Computed values

When α-NaAlO2 (R-3m) (-1.2% biaxial strain in the (0001) plane) is calculated with GGA-PBE, the lowest optical phonon at the zone centre (negative if imaginary) is 195.4 cm⁻¹, the mean electronic relative permittivity is 2.947, the long-wavelength refractive index (mean over directions) is 1.717 and the birefringence (extraordinary less ordinary index) is -0.056. Experimentally, unstrained NaAlO2 (Pna21) has a refractive index of 1.566 (at 589 nm).
When GeSc2SeTe3 (Imm2) (uniaxially strained by +3% along [010], zero transverse strain) is calculated with PET-OMAD-S+D3(BJ) (machine-learned potential), the energy relative to the unstrained cell is 10.42 meV/atom and the uniaxial stress, positive in tension is 4.101 GPa.
We ran r²SCAN on Ni2GeSi (Pmc2_1) and found that its volume is 12.6 Å³/atom.
When Ge3Si13 (Cm) ((001) plane strained biaxially by -0.8%) is calculated with GFN1-xTB (tight binding), the calculated smallest direct gap is 0.716 eV.
We ran PBE+D3(BJ) on WMo3S8 (P-6m2) (-0.5% biaxial strain in the (0001) plane) and found that its lattice constant a is 3.134 Å, its lattice constant c is 24.21 Å, its density is 5.873 g/cm³, its mean distance to the nearest neighbour is 2.398 Å, its shortest distance from W to its first shell of neighbours is 2.403 Å and its longest distance from W to its first shell of neighbours is 2.403 Å.
We ran GGA-PBEsol on IrCoAl2 (P4/mmm) (-1% uniaxial strain along [110]) and found that its net moment is 0.04 μB/atom.
When KScZr2O6 (Amm2) is calculated with GGA-PBEsol, the volume is 13.9 Å³/atom.
We ran GGA-PBEsol on WHfSi2 (Pmc2_1) (remark: doubtful: it includes the strain energy of another functional's geometry) and found that its energy of formation is -0.38 eV/atom.
We ran GGA-PBE on BaHfFe2Si2 (P4mm) and found that its bulk modulus is 61 GPa.
When TaNiGeSi (Pm) is calculated with GGA-PBE, the volume is 14.8 Å³/atom.
When 2H-SiC (P63mc) (+1% biaxial strain in the (0001) plane) is calculated with PET-OMAD-S (machine-learned potential), the volume is 10.6 Å³/atom. As measured, unstrained SiC (P63mc) has a volume of 10.34 Å³/atom (diffraction).
We ran GGA-PBE on delafossite copper aluminum dioxide (R-3m) and found that its energy relative to the R3m structure is -428.4 meV/atom.